Calculations on barium substituting for lanthanum (BaLa) in orthorhombic lanthanum tantalate (1 in 4) with r²SCAN yield a computed maximum bandgap in the neighbourhood of the Fermi energy of 3.406 eV and a computed electronic gap between occupied and empty levels of 0.370 eV.
With GGA-PBEsol, we obtain for Fr$_{2}$TaSCl$_{5}$ [I4mm, no. 107] a computed maximum bandgap in the neighbourhood of the Fermi energy of 2.254 eV and a computed electronic gap between occupied and empty levels of 2.254 eV.
Calculations on neutral antisite lanthanum on the sodium sublattice (LaNa) (site 2 of 2) in KNa$_{2}$LaCl$_{6}$ [R3, no. 146] (30-atom cell) with HSE yield a computed maximum bandgap in the neighbourhood of the Fermi energy of 4.786 eV and a computed electronic gap between occupied and empty levels of 0.242 eV.
With HSE06+D3(BJ), we obtain for Sb substituting for S (site 7 of 8) in TiSn3S8 [P3m1] (1 in 24) (remark: doubtful: a missing or small moment may come from starting with too little spin, or none) a computed maximum bandgap in the neighbourhood of the Fermi energy of 0.259 eV, a computed electronic gap between occupied and empty levels of 0.000 eV, a cell spin magnetic moment of 0.000 μB and a largest atomic spin magnetic moment of 0.000 μB.
Calculations on a neutral cadmium vacancy (VCd) in BeCdSe$_{2}$ [P$\bar{4}$m2, no. 115] (32-atom cell) with GGA-PBEsol (remark: doubtful: the moment doesn't fit the electron count, so bands are partly filled on this k-mesh) yield a computed maximum bandgap in the neighbourhood of the Fermi energy of 1.370 eV and a computed electronic gap between occupied and empty levels of 0.000 eV.
Calculations on a neutral tellurium vacancy (VTe) (site 3 of 7) in WMo$_{3}$STe$_{7}$ [Cm, no. 8] (24-atom cell) with HSE yield a computed maximum bandgap in the neighbourhood of the Fermi energy of 0.323 eV and a computed electronic gap between occupied and empty levels of 0.323 eV.
Calculations on iodine substituting for tellurium (ITe) (2-fold site) in Al$_{5}$Sb$_{3}$Te$_{3}$ [Pm, no. 6] (1 in 9) with HSE yield a computed maximum bandgap in the neighbourhood of the Fermi energy of 1.719 eV and a computed electronic gap between occupied and empty levels of 0.000 eV.
Calculations on In$_{2}$GaAl$_{3}$N$_{6}$ [R3, no. 146] with DD-r²SCANH yield a computed maximum bandgap in the neighbourhood of the Fermi energy of 3.273 eV and a computed electronic gap between occupied and empty levels of 3.273 eV.
Calculations on alpha-zinc orthovanadate with HSE yield a computed maximum bandgap in the neighbourhood of the Fermi energy of 4.512 eV and a computed electronic gap between occupied and empty levels of 4.512 eV. Experiment gives it a band gap of 2.96 eV (powder, UV-vis absorption edge with integrating sphere).
Calculations on antimony substituting for cadmium (SbCd) (site 4 of 4) in Cd$_{4}$Zn$_{3}$Te$_{7}$ [Imm2, no. 44] (1 in 8) with HSE yield a computed maximum bandgap in the neighbourhood of the Fermi energy of 0.617 eV, a computed electronic gap between occupied and empty levels of 0.617 eV, a cell spin magnetic moment of 1 μB and a largest atomic spin magnetic moment of 0.379 μB.
Calculations on Au substituting for Zr in La2Zr2O7 [Fd-3m] (1 in 8) with DD-r²SCANH (remark: doubtful) yield a computed maximum bandgap in the neighbourhood of the Fermi energy of 2.525 eV.
Calculations on indium substituting for selenium (InSe) in PdSe$_{2}$O$_{5}$ [C2/c, no. 15] (1 in 8) with HSE (remark: doubtful) yield a computed maximum bandgap in the neighbourhood of the Fermi energy of 1.504 eV.
With HISS, we obtain for neutral antisite gallium on the indium sublattice (GaIn) (site 3 of 3) in In$_{5}$Ga$_{3}$As$_{8}$ [P3m1, no. 156] (32-atom cell) a computed maximum bandgap in the neighbourhood of the Fermi energy of 0.738 eV and a computed electronic gap between occupied and empty levels of 0.738 eV.
Calculations on a neutral arsenic self-interstitial (As$_\text{i}$) in In$_{6}$N$_{5}$As [P31m, no. 157] (36-atom cell) with HSE yield a computed maximum bandgap in the neighbourhood of the Fermi energy of 0.376 eV and a computed electronic gap between occupied and empty levels of 0.000 eV.
With HSEsol, we obtain for YbAl3B4O12 [R32] (remark: 4f levels left out) a computed maximum bandgap in the neighbourhood of the Fermi energy of 7.524 eV and a computed electronic gap between occupied and empty levels of 7.524 eV.
Calculations on Cd$_{5}$STe$_{4}$ [Cm, no. 8] with GGA-PBEsol yield a computed maximum bandgap in the neighbourhood of the Fermi energy of 0.523 eV and a computed electronic gap between occupied and empty levels of 0.523 eV.
Calculations on SnGe2SiSe8 [P-4] with B3PW91 yield a computed maximum bandgap in the neighbourhood of the Fermi energy of 2.933 eV and a computed electronic gap between occupied and empty levels of 2.933 eV.
Calculations on ZrSn$_{4}$S$_{2}$Se$_{8}$ [P3m1, no. 156] with HISS yield a computed maximum bandgap in the neighbourhood of the Fermi energy of 1.421 eV and a computed electronic gap between occupied and empty levels of 1.421 eV.
Calculations on a neutral P vacancy (next to 3 B and 1 Ga) in Ga2BP3 [P3m1] (24-atom cell) with r²SCAN yield a computed maximum bandgap in the neighbourhood of the Fermi energy of 0.542 eV and a computed electronic gap between occupied and empty levels of 0.542 eV.
Calculations on cubic potassium bismuthide [Fm$\bar{3}$m, no. 225] with HSE yield a computed maximum bandgap in the neighbourhood of the Fermi energy of 0.670 eV and a computed electronic gap between occupied and empty levels of 0.670 eV.
With MN12-SX, we obtain for arsenic substituting for carbon (AsC) in Sc$_{4}$C$_{3}$ [I$\bar{4}$3d, no. 220] (1 in 12) a computed maximum bandgap in the neighbourhood of the Fermi energy of 0.885 eV and a computed electronic gap between occupied and empty levels of 0.000 eV.
With HSE, we obtain for Cd substituting for Bi in BiInS3 [Pnma] (1 in 8) a computed maximum bandgap in the neighbourhood of the Fermi energy of 2.349 eV and a computed electronic gap between occupied and empty levels of 0.000 eV. As measured, BiInS3 (Pnma) has a band gap of 1.3 eV (film, 500 nm, optical absorption).
With HSE, we obtain for neutral antisite indium on the aluminum sublattice (InAl) in In$_{3}$Al$_{2}$N$_{5}$ [R$\bar{3}$m, no. 166] (70-atom cell) a computed maximum bandgap in the neighbourhood of the Fermi energy of 2.547 eV and a computed electronic gap between occupied and empty levels of 2.547 eV. When Al0.40In0.60N (alloy, P63mc) is measured, the optical gap is 2.3 eV (film, 298 K, apparent gap, high residual carrier concentration, optical transmittance).
With LDA, we obtain for RbKS [Pnma, no. 62] a computed maximum bandgap in the neighbourhood of the Fermi energy of 2.047 eV and a computed electronic gap between occupied and empty levels of 2.047 eV.
Calculations on a neutral selenium vacancy (VSe) in silver aluminum selenide (AgAlSe$_{2}$) [R$\bar{3}$m, no. 166] (28-atom cell) with DD-PBE0 yield a computed maximum bandgap in the neighbourhood of the Fermi energy of 1.022 eV and a computed electronic gap between occupied and empty levels of 1.022 eV. Experiment gives undoped AgAlSe2 (I-42d) a band gap of 2.55 eV.
With HSE, we obtain for silver substituting for niobium (AgNb) in fergusonite gadolinium niobate (1 in 4) a computed maximum bandgap in the neighbourhood of the Fermi energy of 2.650 eV, a computed electronic gap between occupied and empty levels of 1.946 eV, a cell spin magnetic moment of 28 μB and a largest atomic spin magnetic moment of 6.842 μB. As measured, undoped GdNbO4 (monoclinic fergusonite, C2/c) has a band gap of 4.93 eV (powder, UV-vis diffuse reflectance).
Calculations on Sr$_{2}$H$_{3}$NO$_{6}$ [P$\bar{6}$2m, no. 189] with HSE yield a computed maximum bandgap in the neighbourhood of the Fermi energy of 4.969 eV and a computed electronic gap between occupied and empty levels of 4.969 eV.
With HSE, we obtain for Pb3Sn2Se4Te [Cm] a computed maximum bandgap in the neighbourhood of the Fermi energy of 0.623 eV and a computed electronic gap between occupied and empty levels of 0.623 eV.
With r²SCAN, we obtain for a neutral oxygen self-interstitial (O$_\text{i}$) in MgCdIn$_{4}$O$_{8}$ [C2/m, no. 12] (28-atom cell) a computed maximum bandgap in the neighbourhood of the Fermi energy of 1.147 eV and a computed electronic gap between occupied and empty levels of 1.147 eV.
Calculations on tantalum substituting for calcium (TaCa) in davemaoite (calcium metasilicate) [Pm$\bar{3}$m, no. 221] (1 in 8) with rVV10 (remark: doubtful: the moment doesn't fit the electron count, so bands are partly filled on this k-mesh) yield a computed maximum bandgap in the neighbourhood of the Fermi energy of 3.421 eV and a computed electronic gap between occupied and empty levels of 0.000 eV.
With GW (G₀W₀@r²SCAN), we obtain for Y$_{2}$C$_{3}$N$_{6}$ [P$\bar{1}$, no. 2] a computed maximum bandgap in the neighbourhood of the Fermi energy of 3.928 eV and a computed electronic gap between occupied and empty levels of 3.928 eV.
With M08-SO, we obtain for KCdCO$_{3}$F [P$\bar{6}$c2, no. 188] a computed maximum bandgap in the neighbourhood of the Fermi energy of 7.778 eV and a computed electronic gap between occupied and empty levels of 7.778 eV. Experimentally, KCdCO3F (P-6m2) has an optical gap of 5.11 eV (powder, diffuse reflectance).